- Co₆NbSi₄ in P6̄m2, no. 187: PET-OMat-S (machine-learned potential) cell volume per atom 11.7 Å³/atom
- SrPdIn3Ga in Cm, -1.5% uniaxial strain along [010]: optB88-vdW theoretical bandgap energy 0.00 eV
- InGaZnO4 in R3m: DD-RSH-CAM theoretical bandgap energy 4.33 eV [experiment: InGaZnO4 (R-3m): band gap = 3.5 eV (single crystal)]
- AlBa₂Sn in R3m, no. 160, in the unit cell of Ba₂GaAl: r2SCAN theoretical bandgap energy 0.00 eV
- Co₂Ge in P6̄2m, no. 189: HSE06 (remark: doubtful: the cell isn't fully relaxed) density of states within about 0.2 eV of the Fermi energy 0.128 states/eV per atom, spin polarization near the Fermi level 99.64 %, largest atomic spin magnetic moment 1.845 μ_B
- pyrochlore O₇Sc₂Si₂: r2SCAN lattice parameter a 9.301 angstrom, mass density 4.261 g cm⁻³, average nearest-neighbor distance 1.845 angstrom [experiment: a = 9.287 Å (powder, X-ray diffraction), density = 4.28 g/cm³ (pyrochlore)]
- C₈H₂₀AuF₆N₄P in C2/m, no. 12, at 1 GPa: HSE06+D3 lattice parameter a 12.12 angstrom, b lattice parameter 6.919 angstrom, unit-cell parameter c 8.420 angstrom, mass density 2.444 g cm⁻³, average nearest-neighbor distance 1.219 angstrom, minimum first-shell coordination distance d_min of Au 2.047 angstrom [experiment: C8H20AuF6N4P (C2/m): a = 12.255, b = 7.216, c = 8.599 Å (single crystal, 90 K, single-crystal X-ray diffraction, on the paper's own axes)]
- Kr in P63/mmc: HSE06+D3 theoretical bandgap energy 8.64 eV [experiment: Kr (Fm-3m): band gap = 11.6 eV (exciton series limit in absorption and reflection)]
- CoCuSe₄Sn in Imma, no. 74, biaxially strained by +3% in the (001) plane, cell otherwise fixed: PBEsol density of states within about 0.4 eV of the Fermi energy 0.420 states/eV per atom, strain energy 18.41 meV per atom, direction-averaged in-plane stress σ_ip (positive for tension) 4.462 GPa
- wurtzite-derived BeN₂Si, biaxially strained by +1.5% in the (001) plane, cell otherwise fixed: HSE06 average nearest-neighbor distance 1.754 angstrom, minimum first-shell coordination distance d_min of Si 1.747 angstrom, d_max from Si to its first coordination shell 1.753 angstrom
- LiAlC4N4 in P-43m: PET-OMAD-S+D3(BJ) (machine-learned potential) cell volume per atom 20.4 Å³/atom
- Pb4N2BrI in R-3m: TPSS density of states within about 0.2 eV of the Fermi energy 0.143 states/eV per atom
- A15 SnV₃ in Pm3̄n, no. 223, biaxially strained by -1.5% in the (111) plane: WC (remark: doubtful: the average over energy may be far from the value at the Fermi level itself, and can even change the other way) density of states within about 0.2 eV of the Fermi energy 1.494 states/eV per atom
- Cu3Sn in P63/mmc: r2SCAN (remark: doubtful) density of states within about 0.2 eV of the Fermi energy 0.280 states/eV per atom
- CuF₆La in R3̄, no. 148: r2SCAN cell volume per atom 14.3 Å³/atom
- C₄H₈N₁₀O₈ in P1̄, no. 2: r2SCAN+D3(BJ) d_max from C to its first coordination shell 1.444 angstrom
- MgRb₂S₄Zn₂ in C2/m, no. 12: TASK (remark: doubtful) hole eff. mass (directional harmonic avg.) 1.222 m₀
- C2H3P in Cmc21, at 4.5 GPa: HSE06+D3 lowest optical phonon frequency at Γ (imaginary shown as negative) 103.6 cm-1
- O₂Y₂Zr in I4/mmm, no. 139: HSE06 E_f -2.05 eV atom⁻¹
- AuO₇S₂Ta in Cmcm, no. 63, in the unit cell of AgS₂TaO₇: HSE06+D3(BJ) optical absorption threshold at 10 per micron 4.702 eV, reflectivity at 589 nm 11.62 %, real part of the complex refractive index at 589 nm 2.034, optical extinction coefficient at a wavelength of 589 nm 0.000, real part of the complex refractive index at 193 nm 2.633, optical extinction coefficient at a wavelength of 193 nm 0.968
- L12 Fe₃Ge, biaxially strained by +1% in the (001) plane: PBEsol cell volume per atom 11.6 Å³/atom [experiment: unstrained Fe3Ge (P63/mmc): volume = 12.21 Å³/atom (diffraction)]
- Nb₂S₂SeTe, 2D slab: WC density of states within about 0.2 eV of the Fermi energy 0.817 states/eV per atom
- C₄H₆Cl₁₀Ge₄ in P1̄, no. 2: LDA CBM effective mass 1.89 m₀
- Ge₃Ti₂W in Amm2, no. 38: LDA (remark: doubtful: it includes the strain energy of another functional's geometry) E_f -0.26 eV atom⁻¹